First-principles data

BiCdIrO6 (P-31c) by r2SCAN -> mean Bader effective charge QB of Bi 2.36 e, mean Bader effective charge QB of Cd 1.43 e, mean Bader effective charge QB of Ir 2.20 e, mean Bader effective charge QB of O -1.00 e
AcRh(BO3)2 (R-3, No. 148) by r2SCAN shifted to the HSE06 gap -> photon energy at which the direct absorption coefficient reaches 1 μm⁻¹ 4.03 eV, computed offset of the absorption onset above the band gap 0.24 eV, photon energy at which the direct absorption coefficient reaches 10 μm⁻¹ 4.25 eV, direct absorption coefficient at 589 nm 0.00 per μm, theoretical maximum power conversion efficiency of a 0.5 μm thick solar cell from direct absorption 0.0 %
dipotassium tetrabromozincate (K2ZnBr4) (P21, No. 4) by r2SCAN+rVV10 -> atomic volume 32.0 A^3/atom [experimental value: volume = 32.63 Å³/atom (144 K, diffraction)]
Hf3SiC2 (P63/mmc, No. 194) by r2SCAN -> bulk modulus K 190 GPa
Li2HgGeF8 (C2/m, No. 12) by r2SCAN -> electron effective mass 0.70 mₑ
Ta5NbRh2 (P-4m2) by r2SCAN -> modulus of rigidity (G) 114 GPa, tensile modulus 295 GPa, Poisson's ratio 0.29, mass per unit volume 14.7 g cm⁻³, bulk modulus of elasticity 234 GPa, elastic anisotropy index Aᵁ 0.62
CaIn2 (Imma, No. 74) by r2SCAN -> absorptive part of the interband relative permittivity at 3 eV 14, absorptive part of the interband relative permittivity at 5 eV 4.1
KV4O10 (Cmcm, No. 63) by r2SCAN -> Weiss temperature 118 K